Simulation summary

According to GGA-PBE, LaLuAl<sub>2</sub>O<sub>6</sub> (space group Pmma, no. 51) has an electron effective mass m* of 0.83 mₑ. According to SevenNet-0 (machine-learned potential), Ba<sub>2</sub>LaNbO<sub>6</sub> (space group C2/m, no. 12) (-2.4% isotropic strain within the (010) plane) has a strain energy per atom of 13.03 meV per atom and a half-trace of the in-plane stress tensor (compression negative) of -5.406 GPa. At the r²SCAN level, tetragonal YOCl (space group P4/nmm) (+1.12% shear strain between [001] and [100]) shows a lowest ω<sub>opt</sub>(Γ) (< 0 if imaginary) of 99.10 1/cm, an orientationally averaged electronic relative permittivity ε<sub>r</sub>,∞ of 3.979 and a static refractive index n(0) averaged over directions of 1.995. According to GGA-PBE, WRuCuAl (space group Pmmm) (at 2.5 GPa) has an average volume per atom of 14 Å^3/atom. According to PET-OMAD-S (machine-learned potential), SiGe<sub>2</sub>N<sub>4</sub> (space group P2<sub>1</sub>/m, no. 11) (+1% isotropic strain within the (001) plane) has a strain energy per atom of 2.700 meV per atom and a half-trace of the in-plane stress tensor (compression negative) of 3.625 GPa. At the BLYP level, ordered CsCl<sub>0.2</sub>Br<sub>0.8</sub> (space group I4/m, no. 87) shows an average volume per atom of 51 Å^3/atom. At the HSE06@PBE level, Ga<sub>5</sub>P<sub>2</sub>As<sub>2</sub>Sb (space group Cm, no. 8) (+2% isotropic strain within the (001) plane) shows a calculated direct band gap of 1.169 eV. At the LDA level, NaLiTaNbO<sub>6</sub> (space group C2, no. 5) (uniaxial [001] strain of -1.5%) shows a hole conductivity effective mass (directional harmonic mean) of 1.877 mₑ. At the LDA level, PbSe (space group P6<sub>3</sub>/mmc, no. 194) shows a calculated band gap of 0.0 eV. Experiment gives PbSe (halite, Fm-3m) a band gap of 0.27 eV. At the HSE level, MnGeO<sub>4</sub> (space group Cmmm, no. 65) (remark: not the ground state) shows a maximum atom-resolved spin moment of 2.950 Bohr magnetons. At the GGA-PBEsol level, Mn3Cd3O8 (space group C2/m) (+1.5% uniaxial strain along [010], other dimensions held) shows a net spin moment of 0.8 μB/atom. According to PET-OMAD-S (machine-learned potential), NiSi (space group Pmmn, no. 59) (+3.6% (001) biaxial strain, out-of-plane dimension fixed) has a strain energy per atom of 31.91 meV per atom and a half-trace of the in-plane stress tensor (compression negative) of 11.48 GPa. At the vdW-DF-C09 level, Sb10Te3 (space group R-3m) shows a ΔE<sub>f</sub> of -0.1 eV per atom. At the SCAN level, a sheet of ScBiSb2Se2Te4 (+3% uniaxial strain along a shortest lattice vector) (remark: doubtful) shows an electron affinity χ of 4.8 eV. At the rVV10 level, Sr<sub>2</sub>SnGeF<sub>8</sub> (space group P4mm, no. 99) shows an electron effective mass m* of 0.72 mₑ. At the r²SCAN level, V<sub>2</sub>NbMoO<sub>8</sub> (space group Pm, no. 6) shows a density of states within about 0.4 eV of the Fermi energy of 0.399 states/eV per atom, a spin polarization near E<sub>F</sub> of 70.45 % and a maximum atom-resolved spin moment of 1.663 Bohr magnetons. At the SevenNet-0 (machine-learned potential) level, Na<sub>5</sub>LiF<sub>6</sub> (space group P-3m1, no. 164) shows a lowest ω<sub>opt</sub>(Γ) (< 0 if imaginary) of 63.54 1/cm. At the GGA-PBE level, CdMn<sub>3</sub>Te<sub>4</sub> (space group P-3m1, no. 164) (pressure: 6 GPa) shows a net spin moment of 0.6 μB/atom. According to GGA-PBE, ordered Si<sub>1.5</sub>Ge<sub>1.5</sub>N<sub>4</sub> (space group Pm, no. 6) (+1% (001) biaxial strain, out-of-plane dimension fixed) (remark: doubtful) has a strain energy per atom of 3.255 meV per atom. According to r²SCAN, zincblende GaN (space group F-43m, no. 216) has an average volume per atom of 12 Å^3/atom. When GaN (P63mc) is measured, the volume is 11.52 Å³/atom (diffraction). According to PET-OMat-S (machine-learned potential), NbMnFe<sub>4</sub> (space group P-6m2, no. 187) has an elastic stiffness c44 of 49.52 GPa. According to GW (G0W0@PBE), zincblende MgSe has a calculated band gap of 4.1 eV. As measured, MgSe (F-43m) has a band gap of 4.05 eV (zinc blende, 300 K). At the GGA-PBEsol level, MgRu<sub>2</sub> (space group Fd-3m, no. 227) shows a density of states within about 0.2 eV of the Fermi energy of 1.339 states/eV per atom, a spin polarization near E<sub>F</sub> of 3.66 %, a VRH shear modulus G of 32.94 GPa, a polycrystalline Young's modulus (Hill) of 93.19 GPa, an elastic stiffness c11 of 196.5 GPa and an elastic stiffness c12 of 173.8 GPa. At the PET-MAD-S 1.6 (machine-learned potential) level, Zr<sub>2</sub>Nb<sub>3</sub>N<sub>5</sub> (space group R-3m, no. 166) shows a lowest ω<sub>opt</sub>(Γ) (< 0 if imaginary) of -79.97 1/cm. At the revTPSS level, cubic perovskite SrFeO<sub>3</sub> (FM) shows a density of states within about 0.4 eV of the Fermi energy of 0.226 states/eV per atom, a spin polarization near E<sub>F</sub> of -29.47 % and a maximum atom-resolved spin moment of 2.859 Bohr magnetons. In the lab, SrFeO3 (cubic perovskite, Pm-3m) shows an ordered moment of 2.7 μB (for Fe, 77 K, stoichiometric, helical order). At the GGA-PBE level, Pb<sub>7</sub>S<sub>4</sub>Se<sub>3</sub> (space group R-3m, no. 166) (R-3m configuration, 29% heteroatomic pairs) shows a calculated band gap of 0.6 eV. According to PET-MAD-S 1.6 (machine-learned potential), Pb<sub>3</sub>S<sub>2</sub>Se (space group Immm, no. 71) (uniaxial [100] strain of +1.5%) has a strain energy per atom of 0.960 meV per atom and a tension-positive uniaxial stress of 0.742 GPa. At the PBE+D3(BJ) level, berndtite (SnS<sub>2</sub>) (space group P-3m1, no. 164) (+1.2% isotropic strain within the (0001) plane) shows a strain perpendicular to the (0001) plane of -1.104 %. According to PBE+rVV10L, Ca<sub>2</sub>ZrHfO<sub>6</sub> (space group Fm-3m, no. 225) has a hole conductivity effective mass (directional harmonic mean) of 1.268 mₑ. At the PBE+D3(BJ) level, TaMoSSe<sub>3</sub> (space group P3m1, no. 156) shows an average volume per atom of 20 Å^3/atom. According to r²SCAN, BaAgAs (space group P6<sub>3</sub>/mmc, no. 194) has an average volume per atom of 28 Å^3/atom. Measurements on it find a volume of 27.32 Å³/atom (diffraction). According to LDA, ScInSiGeO<sub>7</sub> (space group P1, no. 1) has a calculated direct band gap of 3.013 eV.